{"compound": "TiGe3O8", "space_group": "P2_1/c, No. 14", "method": "r2SCAN", "volume [Å³/atom]": 9.6}
{"compound": "Sc12V8C19", "space_group": "R-3m, No. 166", "method": "r2SCAN", "volume [Å³/atom]": 11.3}
{"compound": "barium molybdate(VI)", "space_group": "Pna2_1, No. 33", "method": "r2SCAN+U", "volume [Å³/atom]": 17.0, "measured": "BaMoO4 (I41/a): volume 16.67 Å³/atom (298 K, diffraction)"}
{"compound": "KBa2SrRu2O9", "space_group": "P6_3/mmc, No. 194", "method": "r2SCAN", "volume [Å³/atom]": 15.7}
{"compound": "Pb15GdPS15", "space_group": "I4mm", "method": "HSEsol", "volume [Å³/atom]": 25.7}
{"compound": "CoNb2S6", "space_group": "P-3m1, No. 164", "method": "r2SCAN+rVV10", "volume [Å³/atom]": 17.9}
{"compound": "RaTaO3", "space_group": "Pm-3m, No. 221", "method": "r2SCAN+rVV10", "volume [Å³/atom]": 14.0}
{"compound": "SrMg2N2", "space_group": "Pnma, No. 62", "method": "HSE06", "volume [Å³/atom]": 13.9}
{"compound": "RhSnCl5", "space_group": "P2_1, No. 4", "method": "r2SCAN", "volume [Å³/atom]": 29.9}
{"compound": "NiZnSi", "space_group": "Pnma, No. 62", "method": "r2SCAN", "volume [Å³/atom]": 13.2}
{"compound": "La5Bi3", "space_group": "P6_3/mcm, No. 193", "method": "r2SCAN+rVV10", "volume [Å³/atom]": 34.0}
{"compound": "KSnP", "space_group": "R3m", "method": "HSE06+D3", "volume [Å³/atom]": 28.0}
{"compound": "PbCrO4", "space_group": "P21/c", "method": "r2SCAN", "volume [Å³/atom]": 14.7, "measured": "volume 14.67 Å³/atom (diffraction)"}
{"compound": "V6CrIr", "space_group": "I4/mmm, No. 139", "method": "r2SCAN", "volume [Å³/atom]": 13.0}
{"compound": "Sr4HfTi2O10", "space_group": "Cmcm, No. 63", "method": "HSE06", "volume [Å³/atom]": 13.2}
{"compound": "MgGaAlO4", "space_group": "Imma, No. 74", "method": "r2SCAN", "volume [Å³/atom]": 9.9}
{"compound": "BiFeBr4", "space_group": "P4/nnc", "method": "r2SCAN", "volume [Å³/atom]": 34.1}
{"compound": "HgV2O6", "space_group": "Ccce", "method": "r2SCAN+rVV10", "volume [Å³/atom]": 12.5, "measured": "HgV2O6 (Pbca): volume 11.69 Å³/atom (293 K, diffraction)"}
{"compound": "CaAs", "space_group": "P-62m, No. 189", "method": "r2SCANh", "volume [Å³/atom]": 26.4, "measured": "volume 26.39 Å³/atom (diffraction)"}
{"compound": "TaIrAu", "space_group": "Pnma", "method": "r2SCAN", "volume [Å³/atom]": 16.2}
{"compound": "LaPd2Sb2", "space_group": "P4/nmm, No. 129", "method": "r2SCAN", "volume [Å³/atom]": 23.0}
{"compound": "CdSnS2", "space_group": "R-3m, No. 166", "method": "r2SCAN+rVV10", "volume [Å³/atom]": 22.2}
{"compound": "γ-In2Se3", "space_group": "P61", "method": "HSE06+D3", "volume [Å³/atom]": 27.6, "measured": "volume 28.22 Å³/atom (diffraction)"}
{"compound": "Ti3O4", "space_group": "I4/mmm", "method": "r2SCAN", "volume [Å³/atom]": 9.9}
{"compound": "U2Zr6P9", "space_group": "P-31m, No. 162", "method": "r2SCAN", "volume [Å³/atom]": 20.6}
{"compound": "NbPd2", "space_group": "Immm, No. 71", "method": "r2SCAN", "volume [Å³/atom]": 15.6}
{"compound": "Fe2CoRu", "space_group": "Fm-3m, No. 225", "method": "r2SCAN", "volume [Å³/atom]": 12.4}
{"compound": "Li2Ni2Ga2Si", "space_group": "R-3m, No. 166", "method": "PBEsol", "volume [Å³/atom]": 12.0}
{"compound": "lithium iron dioxide", "space_group": "C2/m, No. 12", "method": "HSE06", "volume [Å³/atom]": 9.2}
{"compound": "NaSr39Cu15ThO64", "space_group": "P1, No. 1", "method": "r2SCAN+U", "volume [Å³/atom]": 14.2}
{"compound": "Sc4Hf3O12", "space_group": "P-1, No. 2", "method": "r2SCAN", "volume [Å³/atom]": 11.6}
{"compound": "B29C14N29", "space_group": "Cm", "method": "r2SCAN+rVV10", "volume [Å³/atom]": 8.8}